Calculated properties

L12 TiPd<sub>3</sub> in Pm-3m, uniaxial strain ε = -1.5% along [111] | MEAM (force field) | atomic volume 14.8 Å³ per atom; vs expt.: unstrained TiPd3 (Pm-3m): volume 13.94 Å³/atom (diffraction)
CsRb<sub>2</sub>LuI<sub>6</sub> in R3 | PET-MAD-S 1.6+D3(BJ) (machine-learned potential) (remark: without LO-TO splitting) | maximum zone-center phonon frequency (no LO-TO splitting) 121 cm^-1
ZrSnPtS<sub>6</sub> in P3m1, +1.5% [1-100]/[0001] shear strain | PET-OMAD-S+D3(BJ) (machine-learned potential) (remark: doubtful: it relaxed to a cell whose proportions differ from the given one's by over 8%; without LO-TO splitting) | maximum zone-center phonon frequency (no LO-TO splitting) 360 cm^-1
Ca2AlF8 in C2/m, +4.5% shear strain between [100] and [010] | HSE06 hybrid DFT | D(E) averaged from about 0.4 eV below to about 0.4 eV above E<sub>F</sub> 0.338 states/eV per atom | E(ε) − E(0) 1.664 meV/atom | shear stress 0.943 GPa
Mg2Cd4TeSSe4 in C2/m, -2.25% biaxial strain in the (001) plane, other dimensions held | SevenNet-l3i5 (machine-learned potential) | E(ε) − E(0) 10.56 meV/atom | average in-plane stress (tensile positive) -3.390 GPa
BaCu<sub>2</sub>GeSe<sub>4</sub> in I222, +1.5% (001) biaxial strain | GGA-PBEsol (remark: doubtful: the gap is so narrow that the bands may be crossed or inverted) | theoretical E<sub>gap</sub> 0.03 eV; vs expt.: unstrained BaCu2GeSe4 (P31): band gap 1.91 eV (powder, optical)
CuAlSO in P2/m | GGA-PBEsol (remark: doubtful) | ⟨ε<sub>∞</sub>⟩ 7.396 | n<sub>avg</sub> (long-wavelength limit, mean over directions) 2.720
Zn<sub>5</sub>S<sub>3</sub>SeTe in R3m, -1.5% (10-10) biaxial strain | r2SCAN meta-GGA | lowest optical phonon frequency at Γ (imaginary shown as negative) 35.34 cm^-1
VP<sub>2</sub> (vanadium diphosphide) in P6/mmm | r2SCAN meta-GGA | atomic volume 12.9 Å³ per atom
TaPt in Cmcm, +3% (010) biaxial strain | GGA-PBEsol | atomic volume 16.9 Å³ per atom
AuF2 in Cmce, +2% uniaxial strain along [001] | r2SCAN+D4 | D(E) averaged from about 0.2 eV below to about 0.2 eV above E<sub>F</sub> 0.450 states/eV per atom | E(ε) − E(0) 0.266 meV/atom | uniaxial stress (+ tensile, − compressive) 0.418 GPa
Mg2H2O3 in P-3m1, -3% uniaxial strain along [11-20] | r2SCAN+D3(BJ) | lowest optical phonon frequency at Γ (imaginary shown as negative) 151.1 cm^-1